Calculated properties

Q: What does DFT (r2SCAN) give for h-magnesium monoxide (P6_3/mmc) (at 8 GPa)?
A: The average volume per atom is 10 Å³/atom.
Measurements on MgO (Fm-3m) at ambient pressure find a volume of 9.35 Å³/atom (300 K, diffraction).

Q: What does GW (G0W0 from PBE) give for hexagonal zinc monosulfide?
A: The computed bandgap is 3.4 eV.
In experiments on it, the band gap is 3.91 eV (2H, 2 K, gap at Gamma).

Q: What does r2SCAN+D3(BJ)-ATM give for cubic strontium difluoride (remark: without LO-TO splitting)?
A: The highest optical phonon frequency at Γ is 294 cm⁻¹.
When it is measured, the highest zone-centre phonon is 383 cm⁻¹ (fluorite, 300 K).

Task: estimate the DFT (PBE) result for indium(II) sulfide (Pnnm) (+3.6% biaxial strain in the (100) plane, other dimensions held).
Answer: lowest zone-centre optic mode frequency (negative when imaginary) 43.51 cm⁻¹

Task: estimate the GW (G0W0 from PBEsol) result for GeBiSb3Te7 (P3m1) (remark: doubtful: the step to a band edge, which was taken from another method's bands, may not hold here).
Answer: computed lowest direct bandgap 0.313 eV

Task: estimate the DFT (PBE) result for In2AlN3 (Imm2) (-3.6% uniaxial strain along [001]).
Answer: average volume per atom 14 Å³/atom

Q: What does DFT (PBE) give for Zr2CuSe4 (Fd-3m) (+1% biaxial strain in the (110) plane)?
A: The DOS near EF (about ±0.4 eV) is 0.382 states/eV per atom.

Q: What does PBE0 give for zinc-blende BP (F-43m) (-1.2% biaxial strain in the (110) plane)?
A: The computed bandgap is 2.5 eV.
As measured, unstrained BP (zinc blende, F-43m) has a band gap of 2.0 eV.

Q: What does HSE06@PBE give for SnGe2Te3 (Cm)?
A: The computed lowest direct bandgap is 0.759 eV.

Q: What does DFT (PBEsol) give for ZrCrN2 (P-6) (remark: doubtful)?
A: The net magnetization is 0.1 μ_B/atom.

Task: estimate the DFT (PBE) result for rutile hafnium(IV) oxide (P4_2/mnm) (started as Imma).
Answer: average volume per atom 13 Å³/atom
As measured, HfO2 (P21/c) has a volume of 11.53 Å³/atom (diffraction).

Q: What does GFN1-xTB (tight binding) give for WMo3S8 (Pmm2) (remark: doubtful: it relaxed to a cell whose proportions differ from the given one's by over 8%)?
A: The lowest zone-centre optic mode frequency (negative when imaginary) is 21.73 cm⁻¹.

Q: What does PET-OMat-S (machine-learned potential) give for CoWSi2 (P4/mmm)?
A: The lowest zone-centre optic mode frequency (negative when imaginary) is 63.90 cm⁻¹.

Task: estimate the RPBE result for Fe2BSb (P2_1).
Answer: net magnetization 0.9 μ_B/atom

Q: What does DFT (PBEsol) give for simple cubic germanium (Pm-3m) (remark: doubtful)?
A: The mean Fermi velocity ⟨vF⟩ is 14.25 10⁵ m/s.

Q: What does DFT (PBE) give for ordered Mg0.5Hg0.5Se (R3m) (+0.8% biaxial strain in the (0001) plane)?
A: The a-axis length is 4.387 Å, the c lattice constant is 20.92 Å, the density ρ is 5.470 g/cm³, the mean nearest-neighbour (NN) spacing is 2.637 Å, the minimum first-shell coordination distance d_min of Se is 2.608 Å and the maximum first-shell bond length around selenium is 2.714 Å.

Task: estimate the DFT (LDA) result for In3As2Sb (I-4m2).
Answer: average volume per atom 30 Å³/atom

Task: estimate the PET-OMat-S (machine-learned potential) result for rock-salt columbium carbide (-2.4% biaxial strain in the (001) plane).
Answer: total energy per atom referenced to zero strain 29.51 meV per atom and mean biaxial stress (tension positive) -18.49 GPa

Q: What does DFT (PBEsol) give for Cu3Au-type Ni3Pt?
A: The net magnetization is 0.6 μ_B/atom.
In experiments on it, the saturation moment per atom is 0.415 μB (Cu3Au type, 0 K, ordered state).

Task: estimate the DFT (PBE) result for Cd3STe2 (Cm) (+1.2% biaxial strain in the (001) plane) (remark: doubtful: the gap is so narrow that the bands may be inverted).
Answer: electron band mass 0.05 m_e

Q: What does CHGNet 0.3.0 (machine-learned potential) give for ordered Zr0.5Ti0.5CoSi2 (Pm) (+3% biaxial strain in the (100) plane, other dimensions held)?
A: The total energy per atom referenced to zero strain is 24.76 meV per atom and the mean biaxial stress (tension positive) is 8.675 GPa.

Q: What does HSE06@PBE give for Li2BiAsF12 (P-1)?
A: The computed lowest direct bandgap is 4.947 eV.

Q: What does DFT (PBEsol) give for a 2D sheet of GeBi2Te4 (+1% uniaxial strain in its plane, at right angles to a shortest lattice vector, other dimensions held) (remark: doubtful)?
A: The electron affinity is 4.5 eV.

Q: What does DFT (r2SCAN) give for WNbCSi (R3m)?
A: The E_form is -0.1 eV per atom.

Q: What does SCAN give for AgLiO (P6_3/mmc)?
A: The average volume per atom is 11 Å³/atom.

Task: estimate the DFT (PBE) result for Ge3Si5 (Cmm2) (remark: without LO-TO splitting).
Answer: highest optical phonon frequency at Γ 473 cm⁻¹

Q: What does DFT (r2SCAN) give for silver tantalate (R-3c)?
A: The computed bandgap is 2.3 eV.

Task: estimate the WC result for Pt7Ge2Si2 (P3m1).
Answer: DOS near EF (about ±0.4 eV) 0.260 states/eV per atom

Q: What does EAM (force field) give for PtAgCuAl (Pmmm) (at 9 GPa) (remark: doubtful: it relaxed to a cell whose proportions differ from the given one's by over 8%)?
A: The average volume per atom is 14 Å³/atom.

Task: estimate the DFT (PBEsol) result for MgGa2S2Se2 (C2) (+2.25% biaxial strain in the (001) plane).
Answer: electron band mass 0.21 m_e

Q: What does DFT (PBE) give for Ti2Ru3Al3 (P-4m2) (+0.8% biaxial strain in the (100) plane)?
A: The DOS near EF (about ±0.2 eV) is 0.504 states/eV per atom, the total energy per atom referenced to zero strain is 0.655 meV per atom and the mean biaxial stress (tension positive) is 0.979 GPa.

Task: estimate the DFT (PBEsol) result for WGeSi (I4mm) (-3% biaxial strain in the (001) plane).
Answer: a-axis length 3.155 Å, c lattice constant 8.123 Å, density ρ 11.69 g/cm³, mean nearest-neighbour (NN) spacing 2.592 Å, minimum first-shell coordination distance d_min of W 2.574 Å and maximum first-shell bond length around tungsten 2.777 Å